Simulation summary

* BaSrHg$_2$O$_4$ [P$\bar{3}$m1]: r2SCAN+rVV10 total magnetic moment per atom 0.00 μ_B/atom
* Y$_3$Ni$_2$Ge$_4$ [C2/m]: r²SCAN ΔE$_f$ -0.83 eV per atom
* KNaNi$_2$O$_4$ [Pmm2]: r2SCAN+U average volume per atom 13.1 Å3/atom
* CsScSn2Te6 [P1]: HSEsol theoretical band gap 1.58 eV
* RbCuO [I4/mmm]: r²SCAN total magnetic moment per atom 0.00 μ_B/atom
* YPd$_2$Si$_2$ [P4/nmm]: r²SCAN total magnetic moment per atom 0.00 μ_B/atom
* BaHo$_2$NiO$_5$ [Immm]: HSE06 mass density 8.32 g/cc, energy above the convex hull of competing phases 11 meV per atom
* TlBr$_2$ [I$\bar{4}$2m]: vdW-DF-cx average volume per atom 37.4 Å3/atom [measured: TlBr2 (Pnna): volume = 36.14 Å³/atom (diffraction)]
* BaPtSb [P$\bar{6}$m2]: r²SCAN ΔE$_f$ -1.09 eV per atom
* Ag$_2$HgO$_2$ [C2/c]: HSE06 theoretical band gap 1.36 eV
* Rh2As [Pnma], compare: structure: LDA against the same structure LDA energy relative to the lower-energy structure reported for its trial 68 meV per atom
* La2CuMnO6 [P21/c]: r²SCAN ΔE$_f$ -2.70 eV per atom
* EuFe$_2$As$_2$ [I4/mmm]: r²SCAN maximum local magnetic moment 6.83 Bohr magnetons, spontaneous magnetization 0.00 T, magnitude of the spin polarisation P at the Fermi energy 0.0 %, energy of the lowest non-ferromagnetic order relative to the ferromagnetic state -59.4 meV per magnetic atom [measured: ordered moment = 6.8 μB (for Eu, in the orthorhombic phase that it takes on cooling); EuFe2As2 (Fmmm): saturation moment per atom = 1.4 μB (in a saturating field, along c, 2 K, SQUID magnetometry)]
* KCo2Se2 [Pnma]: r2SCAN+rVV10 average volume per atom 20.2 Å3/atom
* Bi$_2$GeTe$_4$ [R$\bar{3}$m]: PBEsol total magnetic moment per atom 0.00 μ_B/atom
* scheelite YbVO$_4$: r²SCAN maximum local magnetic moment 0.94 Bohr magnetons, spontaneous magnetization 0.17 T, energy of the lowest non-ferromagnetic order relative to the ferromagnetic state 1 meV per magnetic atom
* MnSb$_4$Se$_7$ [C2/m]: r2SCAN+rVV10 maximum local magnetic moment 4.31 Bohr magnetons, spontaneous magnetization 0.00 T, energy of the lowest non-ferromagnetic order relative to the ferromagnetic state -18 meV per magnetic atom
* BaGeF6 [R-3m]: HSE06 theoretical direct gap E$_g$^dir 8.63 eV
* Cu$_2$Te [Fm$\bar{3}$m]: rev-vdW-DF2 total magnetic moment per atom 0.00 μ_B/atom
* h-SmMnO$_3$: r2SCAN+U ΔE$_f$ -2.97 eV per atom
* MgAg$_5$ [P$\bar{6}$2m]: r²SCAN total magnetic moment per atom 0.00 μ_B/atom
* Gd$_3$Pt$_4$Se [P4/mmm]: r²SCAN ΔE$_f$ -1.34 eV per atom
* Mn$_3$O$_4$ [Cmmm]: r2SCAN+U maximum local magnetic moment 4.23 Bohr magnetons [measured: Mn3O4 (hausmannite, I41/amd): ordered moment = 3.64 μB (for Mn, 4.7 K, octahedral B site)]
* LiCaH3 [R-3c]: GW (G0W0 from r2SCAN) theoretical band gap 4.58 eV
* EuHfSbO$_6$ [P312]: r²SCAN theoretical direct gap E$_g$^dir 0.68 eV
* BeInAlTe$_4$ [I$\bar{4}$]: r²SCAN average volume per atom 30.8 Å3/atom
* NaBa$_3$Ru$_2$O$_9$ [P6$_3$/mmc]: r²SCAN average volume per atom 14.4 Å3/atom [measured: volume = 14.40 Å³/atom (293 K, diffraction)]
* NiSeO4·H2O [C2/c]: r2SCAN+U+rVV10 mass density 4.00 g/cc, energy above the convex hull of competing phases -33 meV per atom [measured: density = 3.932 g/cm³ (298 K, X-ray density, X-ray powder diffraction)]
* KInO$_2$ [I$\bar{4}$2d]: r²SCAN total magnetic moment per atom 0.00 μ_B/atom
* Ta$_2$OsB$_2$ [P4/mnc]: PBE bulk elastic modulus 306 GPa
* NaMnF$_4$ [Cmm2]: r2SCAN+U ΔE$_f$ -2.88 eV per atom
* GaNbO$_4$ [I4$_1$md]: DD-r2SCANH with spin-orbit coupling theoretical band gap 4.05 eV